DFT results

r²SCAN gives ScPtAlGe (Cmcm, no. 63) (remark: doubtful: it relaxed to a cell whose proportions differ from the given one's by over 8%) a V/N of 17.6 A^3/atom.
GGA-PBEsol predicts that Sr2Co3O5 (Immm) has a V/N of 11.9 A^3/atom.
GGA-PBEsol predicts that Sc2AgZn (Cmcm) has a V/N of 18.7 A^3/atom.
r²SCAN predicts that La2Pd5PtSi (Cm, no. 8) has a V/N of 18.7 A^3/atom.
DFT-LDA predicts that VCu3 (P63/mmc) (remark: not the ground state; doubtful) has a V/N of 11.6 A^3/atom.
MACE-MPA-0 (machine-learned potential) gives quaternary Heusler MnRhCoSn a V/N of 14.7 A^3/atom.
GGA-PBEsol predicts that TaFeNi2 (P4/mmm) has a V/N of 11.8 A^3/atom.
DFT-LDA gives Mg2HgZnS4 (Cm, no. 8) a V/N of 21.7 A^3/atom.
GGA-PBEsol gives ZnCdHg4S2Se4 (Cm, no. 8) (+4.5% isotropic strain within the (100) plane) a V/N of 27.5 A^3/atom.
PET-MAD-S 1.6 (machine-learned potential) predicts that InGaTe3 (P61) has a V/N of 33.8 A^3/atom.
PET-MAD-S 1.6 (machine-learned potential) gives MoWCoNi2Si4 (C2, no. 5) (16 GPa) a V/N of 12.9 A^3/atom.
GGA-PBEsol predicts that PuPt (Pm-3m, no. 221) has a V/N of 20.6 A^3/atom.
GGA-PBEsol gives NaGdO2 (R-3m) a V/N of 14.2 A^3/atom. Experiment gives NaGdO2 (I41/amd) a volume of 14.28 Å³/atom (diffraction).
PET-OMat-S (machine-learned potential) predicts that Zr3Mn2Cu (Cmmm) has a V/N of 16.6 A^3/atom.
CHGNet 0.3.0 (machine-learned potential) predicts that Sr3MoO6 (C2/m, no. 12) (20 GPa) has a V/N of 13.2 A^3/atom.
SevenNet-l3i5 (machine-learned potential) predicts that CoPtCu5 (R3m, no. 160) (-1.2% isotropic strain within the (0001) plane) has a V/N of 12.4 A^3/atom.
GGA-PBEsol gives Ca2Pb4Se3S3 (P2/m, no. 10) a V/N of 26.2 A^3/atom.
GGA-PBEsol predicts that CuFe2CoNi (P4mm, no. 99) has a V/N of 10.9 A^3/atom.
MACE-MPA-0 (machine-learned potential) gives Ni5AgCu4Bi2 (Cm, no. 8) a V/N of 14.2 A^3/atom.
r²SCAN gives Mg2AgO6I (R3, no. 146) (R3 ordering, 25% unlike pairs) a V/N of 11.2 A^3/atom.
GGA-PBEsol predicts that Sc2ZrNiCu2Al3 (Amm2, no. 38) (+2.25% isotropic strain within the (100) plane) has a V/N of 16.1 A^3/atom.
PET-MAD-S 1.6 (machine-learned potential) predicts that boron subarsenide (B6As) has a V/N of 9.2 A^3/atom.
rVV10 gives C4H8N3O4As (P1, no. 1) (2 GPa) a V/N of 8.9 A^3/atom.
r²SCAN gives Ca2CuF8 (C2/m, no. 12) (+2% isotropic strain within the (010) plane) a V/N of 13.3 A^3/atom.
PET-MAD-S 1.6 (machine-learned potential) gives Ti2NbAl9 (C2/m, no. 12) a V/N of 15.7 A^3/atom.
r²SCAN+D3(BJ) gives Zr2TiPtSe8 (P2/m) (at 3 GPa) a V/N of 21.9 A^3/atom.
HSE predicts that Ti3Te4 (R-3, no. 148) (-1% isotropic strain within the (0001) plane) has a V/N of 28.0 A^3/atom.
PET-OMAD-S (machine-learned potential) predicts that KCaPO4 (P21/c) has a V/N of 16.8 A^3/atom.
PET-OMat-S (machine-learned potential) gives ZrTiFe2Ir2Ga2 (P-4m2) (P-4m2 order with 67% unlike pairs) a V/N of 14.3 A^3/atom.
GGA-PBEsol predicts that BiSF (P4/nmm, no. 129) has a V/N of 17.6 A^3/atom.
r²SCAN predicts that VSn4 (I-42m, no. 121) (remark: doubtful) has a V/N of 25.6 A^3/atom.
HSE06+D3(BJ) predicts that 2H-TaS2 (+0.5% isotropic strain within the (0001) plane) has a V/N of 18.1 A^3/atom. In experiments on unstrained TaS2 (P63/mmc), the volume is 19.18 Å³/atom (diffraction).